Simulation summary

Q: What does DFT-LDA give for MoSe2 [R-3m]?
A: The heat of formation is -0.47 eV atom⁻¹.
Experimentally, MoSe2 (P63/mmc) has a formation enthalpy of -234.2 kJ/mol (powder, 298.15 K, fluorine-combustion calorimetry).

Task: estimate the HSE result for MgZn5Se2Te4 [P3m1] (under biaxial strain of +1.2% in the (0001) plane).
Answer: CBM effective mass 0.15 mₑ

Task: estimate the r2SCAN0 result for SnBr2I2 [C2/c].
Answer: computed energy gap 3.98 eV

Q: What does r²SCAN give for BaNiPb2 [Cmcm] (ε_[100] = -0.5%, uniaxial)?
A: The distance from barium to the furthest atom in its first coordination sphere is 3.882 Å and the ⟨ε⊥⟩ is 0.126 %.

Task: estimate the HSE result for BaSrGe2Se4 [P2/m] (on the lattice of BaSrSn2Se4).
Answer: computed energy gap 1.87 eV

Q: What does r²SCAN give for ordered Zr0.75Hf0.25O2 [Pmm2]?
A: The mass density is 7.160 g/cc, the mean distance to the closest neighbouring atom is 2.068 Å, the a-axis lattice constant is 3.593 Å, the unit cell dimension b is 7.184 Å, the unit-cell edge length c is 5.212 Å and the ⟨d⟩ from the Hf site to its 4 NNs is 2.058 Å.

Task: estimate the DD-r2SCANH result for Be2CuInTe4 [I-42m].
Answer: computed energy gap 1.56 eV

Task: estimate the PET-OMat-S (machine-learned potential) result for Rb3SbSeTe3 [R3m].
Answer: heat of formation -0.72 eV atom⁻¹

Q: What does PET-OMat-S (machine-learned potential) give for AlB2-type MoB2?
A: The heat of formation is -0.30 eV atom⁻¹.
In experiments on it, the formation enthalpy is -96.2 kJ/mol (hexagonal, 298 K).

Task: estimate the GGA-PBEsol result for full-Heusler VCo2Sn (remark: doubtful).
Answer: heat of formation -0.07 eV atom⁻¹

Task: estimate the DFT-LDA result for ordered Rb0.5Na2.5As [P3m1].
Answer: heat of formation -0.40 eV atom⁻¹

Q: What does r²SCAN give for Ti2TaAl3 [Cmmm] (-3.6% uniaxial strain along [100])?
A: The electronic density of states near the Fermi level (within about 0.2 eV) is 0.626 states/eV per atom, the strain energy is 7.585 meV atom⁻¹ and the longitudinal stress in uniaxial tension (+) or compression (−) is -3.486 GPa.

Task: estimate the TPSSh result for SrO2 [Pnma] (under biaxial strain of +0.8% in the (001) plane).
Answer: reflectance R at λ = 589 nm 6.556 %, 589 nm refractive index 1.688, imaginary part of the refractive index at 589 nm 0.000, 193 nm refractive index 1.857 and imaginary part of the refractive index at 193 nm 0.136

Q: What does HSE give for Rh7Zn [Fm-3m]?
A: The Hill shear modulus is 140.4 GPa, the aggregate Young's modulus Y (VRH) is 358.2 GPa, the elastic constant C11 is 404.6 GPa, the elastic constant C12 is 197.1 GPa, the elastic constant C44 is 171.9 GPa and the Poisson's ratio (Hill) is 0.276.

Q: What does r²SCAN give for KBa2O6I [R-3] (ε_[11-20] = -0.8%, uniaxial)?
A: The CBM effective mass is 0.62 mₑ.

Task: estimate the GGA-PBEsol result for Cu3N [Pm-3m] (under biaxial strain of +0.8% in the (110) plane).
Answer: mean atomic volume 13.4 Å3/atom
In the lab, unstrained Cu3N (Pm-3m) shows a volume of 13.87 Å³/atom (diffraction).

Q: What does GGA-PBEsol give for Ga3Al5As8 [Cm] (+0.75% uniaxial strain along [001])?
A: The mean atomic volume is 22.9 Å3/atom.

Q: What does WC give for NiAl2S4 [C2/m] (on the lattice of NiCr2S4)?
A: The electronic density of states near the Fermi level (within about 0.2 eV) is 0.417 states/eV per atom.

Task: estimate the AM05 result for AlSiO3 [P-31m] (ε_[1-100] = +2%, uniaxial).
Answer: computed smallest valence-to-conduction band gap at the same k-point 5.343 eV

Task: estimate the GGA-PBEsol result for Ga4AlInN6 [R3].
Answer: mean atomic volume 11.8 Å3/atom

Q: What does r²SCAN give for VMn3 [Pm-3m]?
A: The heat of formation is 0.44 eV atom⁻¹.

Task: estimate the MACE-MPA-0 (machine-learned potential) result for Sc8ZrN6 [R-3].
Answer: frequency of the lowest Γ-point optical mode (negative values denote imaginary frequencies) 148.3 cm⁻¹

Task: estimate the r²SCAN result for Mg6Zn4Se2TeS7 [Pm].
Answer: directionally averaged hole effective mass (harmonic mean) 0.559 mₑ

Q: What does HSE06+BSE give for Na3CrH6 [C2/m] (under biaxial strain of -1% in the (001) plane)?
A: The median energy of optical excitations is 6.087 eV.

Task: estimate the PET-OMat-S (machine-learned potential) result for VRuCoSi3 [Pmm2] (remark: without LO-TO splitting).
Answer: highest phonon wavenumber at q = 0 (without LO–TO splitting) 355 cm⁻¹

Q: What does GGA-PBEsol give for Ga4AlAs2Sb3 [Imm2]?
A: The mean atomic volume is 26.2 Å3/atom.

Q: What does GGA-PBEsol give for BaAu2P2 [I4/mmm]?
A: The heat of formation is -0.51 eV atom⁻¹.

Task: estimate the PET-OMat-S (machine-learned potential) result for Sr2UZnO6 [Fm-3m].
Answer: bulk modulus B 115 GPa

Q: What does HSE06+D3 give for C14H8Se2 [P2_1/c] (under an applied pressure of 6 GPa)?
A: The relative volume change is -22.82 %.

Task: estimate the GGA-PBEsol result for Cd4SnSiO8 [P2/m] (under an applied pressure of 1.5 GPa) (remark: doubtful).
Answer: directionally averaged hole effective mass (harmonic mean) 4.873 mₑ

Q: What does GGA-PBEsol give for B7N2P5 [I-4m2]?
A: The directionally averaged hole effective mass (harmonic mean) is 0.306 mₑ and the median energy of optical excitations is 6.391 eV.

Q: What does r²SCAN give for NiCuAl2 [Imm2]?
A: The mean atomic volume is 12.7 Å3/atom.